Calculated properties

orthorhombic Sr2Au2ZnSi5 (Amm2), uniaxially strained by +1% along [100], zero transverse strain by r²SCAN -> mean distance to the nearest neighbour 2.682 Å, shortest distance from Zn to its first shell of neighbours 2.604 Å, longest distance from Zn to its first shell of neighbours 2.626 Å
orthorhombic Au2GeSe2Te (Imm2) by GAM -> theoretical band gap 0.0 eV
tetragonal Ca4BiTe2Br (I4/mmm) by HSE (remark: without LO-TO splitting) -> highest zone-center phonon 180 cm-1
anatase-type TaNO, +1.5% (001) biaxial strain, out-of-plane dimension fixed by DFT-LDA -> theoretical band gap 1.4 eV [experiment: unstrained TaNO (P21/c): band gap = 2.5 eV (approximate value)]
rhombohedral In5Al2As4Bi3 (R3m) by SevenNet-l3i5 (machine-learned potential) -> shear modulus (Hill average) 13.78 GPa, Young's modulus (Hill average) 37.20 GPa, elastic constant C11 57.33 GPa, elastic constant C12 30.72 GPa, elastic constant C13 30.92 GPa, elastic constant C33 74.15 GPa
cubic Ca3Cd (Pm-3m) by PET-OMat-S (machine-learned potential) (remark: without LO-TO splitting) -> highest zone-center phonon 200 cm-1
tetragonal ordered Hf0.5Zr0.5Ag (P4mm) by GGA-PBEsol -> lowest optical phonon at the zone centre (negative if imaginary) 118.6 cm⁻¹
rhombohedral Al5N2P2Sb (R3m) by r²SCAN -> formation energy -0.5 eV/atom
tetragonal Rb2MgSiO4 (I-42m) by r²SCAN (remark: doubtful) -> hole mass (harmonic mean over directions) 7.079 m_e
rock-salt ZnO (Fm-3m) by PET-OMAD-S (machine-learned potential) -> shear modulus (Hill average) 71.32 GPa, Young's modulus (Hill average) 188.0 GPa, elastic constant C11 238.9 GPa, elastic constant C12 138.3 GPa, elastic constant C44 90.15 GPa, Poisson's ratio (Hill average) 0.318 [experiment: ZnO (P63mc): shear modulus = 45.5 GPa (298 K, isotropic average from single-crystal elastic constants); ZnO (wurtzite, P63mc): Young's modulus = 124 GPa (Voigt average from measured single-crystal stiffnesses); ZnO (zincite, P63mc): Poisson's ratio = 0.357]
orthorhombic LaNdRh4Pt6 (Immm) by GGA-PBEsol -> volume 18 Å³/atom
cubic Y6AlGaN2 (Fm-3m), +6.75% shear, axes [110] and [001] by r²SCAN+SOC -> theoretical band gap 0.0 eV
monoclinic Ag2HgSiSTe3 (Cm) by DFT-LDA -> volume 28 Å³/atom
tetragonal AgCdAsS4 (I-4) by r²SCAN -> electron effective mass 0.26 m_e
monoclinic NbVMoO8 (Cm) by HSE -> formation energy -2.3 eV/atom
tetragonal ScTiAu4Al2 (P4/mmm) by r²SCAN -> lowest optical phonon at the zone centre (negative if imaginary) 25.61 cm⁻¹
orthorhombic Hg3SeTe2 (Imm2) by GGA-PBEsol -> formation energy -0.2 eV/atom
Ga2AlP2As (I-4m2) by r²SCAN -> theoretical band gap 1.8 eV
monoclinic La3Y2LuSe3S3 (Cm) by r²SCAN -> mean distance from Y to its 6 nearest neighbours 2.827 Å, mean distance from Lu to its 6 nearest neighbours 2.774 Å
tetragonal Hf2GeN4 (I-42d), [001] axis strained uniaxially by -2.4% by r²SCAN -> mean transverse strain 0.587 %
InSn (P4/mmm) by PBEsol+SOC (remark: doubtful) -> mean Fermi velocity 10.43 10⁵ m/s
rhombohedral Al5P2As2Sb (R3m), 1.5 GPa by r²SCAN -> theoretical band gap 0.6 eV
monoclinic potassium iododichloride (KICl2) (C2/c) by r²SCAN -> volume 38 Å³/atom [experiment: KICl2 (P21/c): volume = 33.47 Å³/atom (diffraction)]
tetragonal HfSnGe2O8 (I-4) by HSE -> theoretical band gap 4.2 eV